First-principles data

Al2HfO5 (space group C2/c)
functional: HSE
theoretical Eg^dir: 5.983 eV

Ga₂AlSb₃ (space group I-4m2), +3.6% [100] uniaxial strain, lateral dimensions fixed
functional: HSE
theoretical Eg^dir: 0.755 eV

Mo8NbW (space group P-1)
functional: HSE
V/N: 15.6 A^3/atom

LiRu₂Si (space group Fm-3m)
functional: GGA-PBEsol
remark: without LO-TO splitting
highest-frequency Γ mode without LO–TO splitting: 525 cm-1

GaAl₃P₃Sb (space group Amm2)
functional: GGA-PBEsol
incompressibility: 76 GPa

Ta2Co (space group I4/mcm), +2% biaxial strain in the (110) plane
functional: PET-OMAD-S (machine-learned potential)
strain energy per atom: 8.651 meV/atom
mean in-plane stress σ∥ (positive = tensile): 4.511 GPa

La₂PtNiB₂N₂ (space group P-4m2)
functional: SevenNet-0 (machine-learned potential)
C44: 37.88 GPa
Hill-averaged Poisson ratio: 0.380
vL (polycrystal): 5.032 km/s
aggregate shear-wave velocity VS: 2.216 km/s
elastic-constant Debye temperature TD: 310.5 K

La₈AgAuAl₂ (space group I4/mmm)
functional: HSE
V/N: 30.8 A^3/atom

SrCaCdAsSb (space group Cmc21)
functional: r²SCAN
remark: without LO-TO splitting
highest-frequency Γ mode without LO–TO splitting: 217 cm-1

fluorite-type PtAl2 (space group Fm-3m), +2.25% shear strain between [001] and [110]
functional: r²SCAN
theoretical bandgap energy: 0.00 eV
observed: unstrained PtAl2 (Fm-3m): band gap 0 eV (a metal, no gap)

CaLaYAg (space group P4mm)
functional: optPBE-vdW
DOS near EF (about ±0.2 eV): 1.359 states/eV per atom

InGaS3 (space group Cmc21), -0.75% biaxial strain in the (010) plane
functional: HSE06+D3
theoretical Eg^dir: 3.164 eV
strain energy per atom: 1.175 meV/atom
mean in-plane stress σ∥ (positive = tensile): -1.040 GPa
observed: unstrained InGaS3 (P61): band gap 2.73 eV (imaging spectroscopic ellipsometry)

TiCo₄Ag₃ (space group I4/mmm)
functional: GGA-PBEsol
remark: doubtful
aggregate shear-wave velocity VS: 2.619 km/s
elastic-constant Debye temperature TD: 368.9 K

PdCuIn4 (space group I422)
functional: SCAN+rVV10
theoretical bandgap energy: 0.00 eV

Pb2Zn2Se3Te (space group R3m)
functional: LDA
remark: without LO-TO splitting
highest-frequency Γ mode without LO–TO splitting: 218 cm-1

Sr₂Ag (space group Pnnm), external pressure of 1 GPa
functional: AM05
remark: without LO-TO splitting
highest-frequency Γ mode without LO–TO splitting: 151 cm-1